## L10 PtFe (P4/mmm)
DFT-PBE results
net magnetic moment μ: 1.65 μ_B/atom
experiment: net moment 1.7 μB/atom

## Na4IrO4 (I4/m), -3.6% uniaxial strain along [110]
SevenNet-0 (machine-learned potential) results
E(ε) − E(0): 1.677 meV per atom
uniaxial tensile stress (negative in compression): -1.326 GPa

## wurtzite gallium(III) arsenide, +1.2% axial strain in the [0001] direction
Tersoff (force field) results
E(ε) − E(0): 1.009 meV per atom
uniaxial tensile stress (negative in compression): 1.198 GPa

## SiGe (P-3m1), -4.5% uniaxial strain along [0001]
PET-OMat-S (machine-learned potential) results
remark: without LO-TO splitting
maximum zone-center phonon frequency (no LO-TO splitting): 496 cm^-1
experiment: Si0.5Ge0.5 (diamond-type random alloy, Fd-3m): highest zone-centre phonon 490 cm⁻¹ (film, 300 K, Raman scattering)

## ordered AlAs0.5Sb0.5 (R3m, No. 160), +0.75% (0001) biaxial strain
PBE+D3 results
computed min. direct gap: 0.419 eV

## La2LuAlO6 (P4/mmm, No. 123), fixed La2ScAlO6 cell
DFT-r2SCAN results
computed energy gap: 1.35 eV

## KBi4O6I (P6/mmm, No. 191)
DFT-PBEsol results
lowest ω_opt(Γ) (< 0 if imaginary): -66.33 cm^-1

## SrAl2Si2 (P-3m1, No. 164)
rSCAN results
E_f: -0.37 eV per atom

## ordered Ga0.6In0.4N (R-3m, No. 166)
DFT-PBEsol results
density: 7.916 g/cc
average nearest-neighbor distance: 2.184 Å
a-axis lattice constant: 3.108 Å
lattice parameter c: 38.27 Å
mean distance d_avg of the 6 nearest atoms from the Ga site: 2.154 Å

## Sr2MgIrO6 (Fm-3m, No. 225), -3.6% (001) biaxial strain
DFT-PBE results
remark: not the ground state
net magnetic moment μ: 0.17 μ_B/atom

## ordered NaBr0.75Cl0.25 (Pm-3m, No. 221), +2% biaxial strain parallel to (001), zero out-of-plane strain
optB88-vdW results
computed energy gap: 4.38 eV

## Ga2Se2Te (R3m, No. 160)
vdW-DF-cx results
DOS within ~0.2 eV of E_F: 0.280 states/eV per atom

## rock salt scandium monoarsenide
DFT-r2SCAN results
DOS within ~0.2 eV of E_F: 0.108 states/eV per atom

## ordered Mg0.75Zn0.25O (Cmmm, No. 65)
PBE+D3 results
total-energy difference E − E_Pmmm: 0.01 meV per atom

## Ba3Sn2TiO9 (P4/mmm), -1.6% biaxial strain in the (100) plane
rigid-ion Morse (force field) results
cell volume per atom: 13.4 Å³ per atom

## TaW (Cmmm, No. 65), -3.6% (100) biaxial strain
DFT-PBEsol results
cell volume per atom: 15.9 Å³ per atom

## TiPtSe4 (P2/m, No. 10), fixed NbPtSe4 cell
DFT (LDA) results
remark: doubtful
DOS within ~0.2 eV of E_F: 0.296 states/eV per atom

## Si2CGe (R3m, No. 160)
DFT-PBE results
cell volume per atom: 15.4 Å³ per atom

## TaNbO5 (Pmn21), +3% uniaxial strain along [001]
HSE06@PBE results
computed energy gap: 4.03 eV

## NbTiSi4 (F222)
PET-OMat-S (machine-learned potential) results
lowest ω_opt(Γ) (< 0 if imaginary): 193.5 cm^-1

## MnFe2Pt2Pd7 (Pmm2, No. 25)
PET-OMat-S (machine-learned potential) results
cell volume per atom: 14.8 Å³ per atom

## Ag5InSn2 (Pmm2, No. 25)
DFT-r2SCAN results
DOS within ~0.2 eV of E_F: 0.258 states/eV per atom

## ordered Ta0.5Nb0.5N (P3m1, No. 156), fixed TaWN2 cell
DFT-r2SCAN results
DOS within ~0.2 eV of E_F: 0.200 states/eV per atom
avg. Fermi velocity v_F: 2.656 10⁵ m/s

## ordered Cd0.2Zn0.8S0.2Se0.8 (R3m, No. 160), -0.75% axial strain in the [0001] direction
DFT-PBE results
a-axis lattice constant: 4.079 Å
lattice parameter c: 49.90 Å
density: 5.003 g/cc
average nearest-neighbor distance: 2.459 Å
shortest S–neighbor distance in the first coordination shell: 2.350 Å
first-shell S bond distance (max.): 2.448 Å